Computed values

Ba2OsMoO6 (Fm-3m) was studied in r2SCAN+U, where its compression modulus equals 171 GPa. Within DFT (r2SCAN), Pt2AuGa4Al2 (P-3m1) is found to have a volume of 17.8 Å³ per atom. Mg2In2O5 (Cmcm) was studied in DFT (r2SCAN), where its enthalpy of formation equals -2.27 eV/atom. Within r2SCAN+rVV10, CsCd4Bi3 (P4/mmm) is found to have an enthalpy of formation of -0.18 eV/atom. Within DFT (r2SCAN), PdCuZn2 (Fm-3m) is found to have a bulk modulus (K) of 147 GPa, a shear modulus G of 28 GPa and a Young's modulus of elasticity of 78 GPa. Within DFT-PBE, Ti3GaB4 (P-6m2) is found to have a volumetric mass density of 4.98 g/cm3, a decomposition energy (negative if stable) of 2 meV per atom, a cohesive energy of the solid of 6.35 eV/atom and a density of states at the Fermi energy of 0.28 per eV per atom. Cs2RbAgF6 (Fm-3m) was studied in r2SCANh, where its total magnetic moment per atom equals 0.00 μB per atom. Cs2CuSb (Cmcm) was studied in hybrid DFT (HSE06), where its volume equals 41.2 Å³ per atom. Within DFT (r2SCAN), rock salt cadmium(II) sulfide (Fm-3m) is found to have a volumetric mass density of 5.92 g/cm3, a decomposition energy (negative if stable) of 80 meV per atom and a cohesive energy of the solid of 2.74 eV/atom. In experiments on CdS (P63mc), the density is 4.87 g/cm³ and the cohesive energy is 131.6 kcal/mol. Pb2O(SeO4) (C2/m) was studied in hybrid DFT (HSE06), where its computed bandgap equals 3.57 eV. Within r2SCAN+rVV10, ordered K0.5Na0.5PdS2 (P2_1/m) is found to have an enthalpy of formation of -0.76 eV/atom. Na(ClO4)He4 (F-43m) was studied in PBE0, where its total magnetic moment per atom equals 0.00 μB per atom. Within r2SCAN+D4, PNH3Br3 (P-1) is found to have a volumetric mass density of 3.05 g/cm3 and a decomposition energy (negative if stable) of 86 meV per atom. Mn6Fe3Si3O16 (C2) was studied in DFT (r2SCAN), where its computed bandgap equals 0.30 eV. Within DFT (r2SCAN), Hf2Re3Os (P63/mmc) is found to have a volumetric mass density of 18.08 g/cm3, a cohesive energy of the solid of 7.70 eV/atom and a density of states at the Fermi energy of 0.679 per eV per atom. Within DFT (r2SCAN), MgNi2Sn (Fm-3m) is found to have an enthalpy of formation of -0.23 eV/atom. Within PBE+MBD-FI, Hg3O2Cl2 (P-1) (scheme: MBD-FI, parts: molecules) is found to have a volume from PBE with the MBD-FI many-body dispersion correction of 23.33 Å³ per atom and a lattice energy E_latt (PBE+MBD-FI) of 143.6 kJ/mol. As measured, Hg3O2Cl2 (P21/c) has a volume of 19.60 Å³/atom (diffraction). Cs2CrI6 (Fm-3m) was studied in DFT-PBE, where its largest atom-resolved magnetic moment equals 2.92 μB, its spontaneous magnetization equals 0.00 T, its unsigned degree of spin polarisation at E_F equals 0.0 % and its energy by which FM order is favored over the best competing order equals -3 meV per magnetic atom. Within DFT (r2SCAN), Cu3Ru4O12 (Im-3) is found to have a volumetric mass density of 6.61 g/cm3, a cohesive energy of the solid of 4.75 eV/atom and a density of states at the Fermi energy of 0.251 per eV per atom. CrCoB (Pnma) was studied in DFT (r2SCAN), where its compression modulus equals 222 GPa. CsHo3Te5 (Pnma) was studied in r2SCAN+rVV10, where its compression modulus equals 27 GPa. Within DFT (r2SCAN), GdRuSi (P4/nmm) is found to have an enthalpy of formation of -0.85 eV/atom. BeAl2S4 (Pnma) was studied in r2SCANh, where its volume equals 18.8 Å³ per atom. Tl2PdSnS4 (I4/mcm) was studied in r2SCAN+rVV10, where its total magnetic moment per atom equals 0.00 μB per atom.